Simulation summary

C13 Si11 (space group P63cm, hexagonal) | HSE06 | calculated VBM–CBM gap: 3.04 eV
Cu2 Si1 (space group Immm, orthorhombic) | r2SCAN | formation enthalpy: 0.03 eV atom⁻¹
O33 Ta12 V1 (space group C2, monoclinic) | r2SCAN (remark: the magnetic order is undecided) | largest atomic magnetic moment: 0.31 μB | magnetization: 0.02 T | magnitude of the spin polarisation of the Fermi-level density of states: 57 % | magnetic energy difference ΔE = E_other − EFM (lowest-energy other order): 0.0 meV per magnetic atom
Al2 Hf2 Ir3 Li1 Ru2 Si1 Zr1 (space group P3m1, trigonal) | r2SCAN | bulk modulus B: 206 GPa
Na2BaMg(PO4)2 (space group P-3) | r2SCAN | bulk modulus B: 88 GPa
B20 Er3 Ho3 Ta4(0001) surface (space group P6/mmm, hexagonal) | LDA | vacuum work function: 3.33 eV
La2Mn3RhP4 (space group P-4m2) | r2SCAN | density ρ: 6.08 g/cm³ | E_compound − E_competing phases: 52 meV atom⁻¹ | crystal binding energy relative to isolated atoms: 4.72 eV atom⁻¹ | total density of states (TDOS) at EF: 0.48 per eV per atom
bismuth platinate pyrochlore | r2SCAN | bulk modulus B: 199 GPa
Ni3SnN (space group Pm-3m), (100) surface, no spin | r2SCAN | E_surf: 0.81 J/m^2
Ge24 N31 P1 (space group R3m, rhombohedral) | r2SCANh | V/N: 10.0 A^3/atom
Ca1 O5 Re1 Tl1 (space group Cmcm, orthorhombic) | r2SCAN | magnetic moment: 0.00 μ_B/atom
Gd1 O4 Rb2 Sc1 (space group Pbcm, orthorhombic) | PBEsol ΔSCF, scaled to measurement | estimated position of the lowest-energy 4f–5d absorption of trivalent cerium: 2.22 eV
Na2CuBeAl3Si2 (space group Imm2) | r2SCAN | V/N: 18.0 A^3/atom
Al1 Cd1 Zn14 (space group P-6m2, hexagonal) | r2SCAN+rVV10 | V/N: 14.9 A^3/atom
Ba1 Ge1 In2 N4 (space group I-42m, tetragonal) | r2SCAN+rVV10 | density ρ: 6.75 g/cm³ | E_compound − E_competing phases: 118 meV atom⁻¹ | crystal binding energy relative to isolated atoms: 4.18 eV atom⁻¹
caesium tetrachlorogallate (CsGaCl4) (space group Pnma, orthorhombic) | r2SCAN+rVV10 | formation enthalpy: -1.85 eV atom⁻¹
Li10Mg2O7 (space group C2/m), (11-1) surface | RPBE (remark: relaxed again to a volume 8% larger than its try's) | E_ads(H) from RPBE: 0.56 eV
GaAsSe (space group Pbam) | HSE06 | calculated VBM–CBM gap: 2.04 eV
delafossite AuAlO2 (space group R-3m, rhombohedral) | HSE06 | calculated lowest direct bandgap: 2.71 eV | calculated band-gap energy (incl. SOC): 1.67 eV
Na2As7Te12 (space group C2/m), (11-2) surface | r2SCAN (remark: perhaps lowered by a distortion) | E_surf: 0.08 J/m^2
LiBeNbO3 (space group P3m1) | the study of doping limits (r2SCAN, against HSE06's band edges) | VBM-referenced Fermi energy at the hole-doping limit: -0.62 eV | E_CBM − E_pin for n-type doping: 1.23 eV
Ca1 Sb1 Sc1 (space group P4/nmm, tetragonal) | PBEsol | density ρ: 4.34 g/cm³ | total density of states (TDOS) at EF: 1.00 per eV per atom
Cu1 In1 S3 Ti1 (space group Cmcm, orthorhombic) | r2SCAN | formation enthalpy: -0.93 eV atom⁻¹
Ir1 P1 Ti1 (space group F-43m, cubic) | r2SCAN | magnetic moment: 0.00 μ_B/atom
Bi1 Cs1 O2 (space group C2/c, monoclinic) | HSE06 | calculated lowest direct bandgap: 3.44 eV | calculated band-gap energy (incl. SOC): 3.35 eV | density ρ: 6.13 g/cm³ | E_compound − E_competing phases: -21 meV atom⁻¹
BaNb8O14 (space group Pbam) | r2SCAN | V/N: 12.5 A^3/atom
Ag2In2Te3Se (space group C2) | HSE06 | calculated VBM–CBM gap: 0.95 eV
Al4 Ca1 Ti1 (space group P4/nmm, tetragonal) | r2SCAN | magnetic moment: 0.00 μ_B/atom
Al5 N12 Sc16 (space group Pmma, orthorhombic) | r2SCAN | V/N: 13.5 A^3/atom
O64 Sn7 Te1 Zr24 (space group P-43m, cubic) | HSE06 | calculated VBM–CBM gap: 3.77 eV
MnU4N8 (space group P4/mmm) | HSE06 | calculated lowest direct bandgap: 0.56 eV
Ag1 Al1 F6 (space group R-3, rhombohedral) | r2SCAN | V/N: 11.7 A^3/atom